Simulation summary

The (110) surface of TiO2-II (Pbcn) was studied in r2SCAN meta-GGA, where its surface energy equals 1.12 J/m². Measurements on TiO2 (rutile, P42/mnm) find a mean surface energy of 2.2 J/m² (surface enthalpy). Within r2SCAN meta-GGA, the (100) CoReVTi₃O surface (I4₁md) is found to have a surface energy of 2.74 J/m². B3AsP2 (Cmc21) was studied in r2SCAN meta-GGA, where its bulk modulus equals 160 GPa. Ir₂Sr₃O₉ (R3̄) was studied in r2SCAN meta-GGA, where its volume equals 13.1 Å³ per atom. Within r2SCAN meta-GGA, the (011) Al₃ScO₆ surface (Pna2₁) (remark: may be polar) is found to have a surface energy of 1.39 J/m². Ni₁₆Mg₁₅CuO₃₂ (I4/mmm) was studied in HSE06 hybrid DFT (remark: the magnetic order is undecided), where its largest atomic moment equals 1.67 μB, its magnetisation equals 0.02 T and its lead of parallel spins over the best other order equals -116 meV per magnetic atom. Within evGW0, SbO₅P (C2/c) is found to have a calculated band gap of 6.36 eV. Within r2SCAN meta-GGA, AlNb₄Sb₂ (I4/mcm) is found to have a magnetic moment of 0.00 μB per atom. Within DFT (PBEsol), Cu₁₆Mg₆Si₇ (Fm3̄m) is found to have a volume of 13.3 Å³ per atom. When it is measured, the volume is 13.63 Å³/atom (diffraction). Within r2SCAN meta-GGA, VRu3 (P21/m) is found to have a formation energy of -0.10 eV per atom. Within r2SCAN meta-GGA, Al₃NiSi₂O₁₀ (Pca2₁) (remark: the magnetic order is undecided) is found to have a magnetic moment of 0.06 μB per atom. A (110)-oriented surface of SiO₂ (silica) (Cmc2₁) was studied in r2SCAN+rVV10, where its ionization energy equals 7.50 eV. As measured, SiO2 (amorphous) has an ionisation energy of 9.4 eV. Sc₇As₃Se (P4/nmm) was studied in r2SCAN meta-GGA, where its volume equals 20.1 Å³ per atom. Bi₂Sr₃O₆ (R3̄) was studied in HSE06 hybrid DFT, where its calculated least direct gap equals 3.92 eV and its calculated band gap with spin-orbit coupling equals 3.83 eV. Sn₇La₁₄Ca₆GeO₄₂ (R3) was studied in HSE06 hybrid DFT, where its volume equals 14.5 Å³ per atom. Within HSE06 hybrid DFT, Al(NH3)PO4 (P3) is found to have a calculated least direct gap of 7.09 eV.